First-principles data

Q: What does r2SCAN+U give for In3MoO7 (P21)?
A: The elastic constant (C11) is 300 GPa, the elastic constant (C12) is 143 GPa, the elastic constant (C13) is 116 GPa, the elastic constant (C22) is 250 GPa, the elastic constant (C23) is 88.2 GPa and the elastic constant (C33) is 225 GPa.

Task: estimate the r2SCAN result for Zr₃InN (P1̄, triclinic).
Answer: mean Bader charge (Zr) 1.02 e, mean Bader charge (In) -1.09 e and mean Bader charge (N) -1.96 e

Q: What does r2SCAN give for Hf₆C₃ON₂ (C2/m, monoclinic)?
A: The width of hyperbolic range is 0.00 eV and the mean interband ε2 from 800 to 2500 nm is 28.

Q: What does r2SCAN give for Zr₆RuBi₂ (P6̄2m, hexagonal)?
A: The colour CIELAB (L*) is 77, the colour CIELAB (a*) is 1, the colour CIELAB (b*) is 5 and the colour CIELAB (C*) is 5.

Task: estimate the r2SCAN result for Sc2HfTiAs4 (P2/m).
Answer: states at Fermi level with spin-orbit coupling 0.35 per eV per atom

Q: What does r2SCAN give for Pt₃Sn₄ (C2/m, monoclinic)?
A: The width of hyperbolic range is 0.00 eV and the mean interband ε2 from 800 to 2500 nm is 33.

Task: estimate the r2SCAN result for Y₃ScC₂Te₂ (P3m1, trigonal).
Answer: energy of formation -1.06 eV per atom

Task: estimate the r2SCAN+rVV10 result for C₆H₆AgNO₄ (P2₁/c, monoclinic).
Answer: volume 9.4 Å³ per atom
Experimentally, it has a volume of 9.99 Å³/atom (296 K, diffraction).

Q: What does r2SCAN give for Zr₂CoB₆ (Pbam, orthorhombic)?
A: The mean Bader charge (Zr) is 1.78 e, the mean Bader charge (Co) is 0.25 e and the mean Bader charge (B) is -0.64 e.

Q: What does r2SCAN+rVV10 give for BaSn₃S₄ (Pm, monoclinic)?
A: The electron mass (along b) is 0.20 m_e, the electron mass (at 12° from the normal to the bc plane) is 0.35 m_e and the electron mass (at 12° from c) is 2.4 m_e.

Q: What does r2SCAN give for K3PdIn2O6 (C2/m)?
A: The energy above hull is 50 meV/atom, the cohesive energy is 3.88 eV/atom and the density is 5.37 g/cm³.

Q: What does r2SCAN+rVV10 give for Ca₃BiTe₄ (I4/mmm, tetragonal)?
A: The nearest neighbours (Bi–Te) is 3.15 Å and the nearest neighbours (Ca–Te) is 3.16 Å.

Task: estimate the r2SCAN result for the 99Ru Mössbauer spectrum of MnRuGe₄ (I4/mcm, tetragonal).
Answer: isomer shift against Ru metal (Ru) -0.37 mm/s, quadrupole coupling (Ru) -0.03 mm/s, field gradient Vzz (Ru) -0.33 ×10²¹ V/m² and field gradient's asymmetry (Ru) 0.00

Q: What does r2SCAN+rVV10 shifted to the HSE06 gap give for MnPS3 (R-3)?
A: The refractive index at 589 nm (across c) is 2.69 and the refractive index at 589 nm (along c) is 2.32.

Q: What does r2SCAN give for Pt₂SnBi (Pmmn, orthorhombic)?
A: The absorption of a small sphere in water (400 to 700 nm) is 17 μm²/μm³ and the absorption of a small sphere in water (700 to 1350 nm) is 3.2 μm²/μm³.

Task: estimate the r2SCAN result for Dy₆Ni₂Sn (Immm, orthorhombic).
Answer: energy of formation -0.44 eV per atom